Ag1 Ti2 Zr1 (space group P4/mmm) / PET-OMAD-S (machine-learned potential) / incompressibility 99 GPa
hexagonal cesium magnesium trichloride / HSE06 hybrid DFT / calculated minimum direct band gap 6.595 eV; vs experiment: band gap = 8.5 eV
Ba1 Bi1 S3 (space group Imma) / MS2 / density of states N(E) averaged over approximately E_F ± 0.2 eV 0.431 states/eV per atom
Os1 V5 (space group Cmmm) / MACE-MPA-0 (machine-learned potential) / modulus of rigidity (Hill average) 86.03 GPa / polycrystalline Young's modulus (Hill) 231.6 GPa / ν (Hill average) 0.346 / polycrystalline longitudinal elastic wave velocity v_l 6.351 km/s / transverse sound velocity v_t of the polycrystalline aggregate 3.081 km/s / θ_D from elastic constants 432.0 K
P3 Y2 Zr1 (space group I4/mmm), +1% (001) biaxial strain / r2SCAN meta-GGA / a 3.959 Å / cell length c 16.53 Å / mass density 4.640 g cm⁻³ / average distance from each atom to its closest neighbor 2.711 Å / shortest Zr–neighbor distance in the first coordination shell 2.670 Å / longest Zr bond length in the first coordination shell 2.800 Å
Mg1 S2 Se3 Zn4 (space group R3m) / SG4 / ΔE_f -0.77 eV per atom
LiCo2GaO4 (space group I-42m) / GGA-PBEsol (remark: not the ground state) / modulus of rigidity (Hill average) 32.84 GPa / polycrystalline Young's modulus (Hill) 90.06 GPa / elastic stiffness coefficient c11 126.9 GPa / elastic stiffness coefficient c12 100.7 GPa / elastic stiffness coefficient c13 113.7 GPa / elastic stiffness coefficient c33 159.7 GPa
Ba2 Nb2 O8 Sr1 (space group R3̄m) / GGA-PBEsol / calculated minimum direct band gap 4.482 eV
Ba3 O9 Sc2 Zr1 (space group P3̄m1) / HSE06 hybrid DFT / incompressibility 137 GPa
Ge2TiCl8 (space group C2/m) / DFT-LDA (remark: without LO-TO splitting) / ω_max(Γ) 344 cm-1
BeCd2HgSe4 (space group Pmm2) / PET-OMAD-S+D3(BJ) (machine-learned potential) / modulus of rigidity (Hill average) 18.02 GPa / polycrystalline Young's modulus (Hill) 49.05 GPa / ν (Hill average) 0.361 / polycrystalline longitudinal elastic wave velocity v_l 3.581 km/s / transverse sound velocity v_t of the polycrystalline aggregate 1.670 km/s / θ_D from elastic constants 193.8 K
L12 Ni₃Co (space group Pm3̄m) / GGA-PBEsol / net magnetic moment μ 0.90 μB per atom; vs experiment: Ni3Co (Fm-3m): saturation moment per atom = 0.9 μB (extrapolated to 0 K and infinite field, magnetic induction)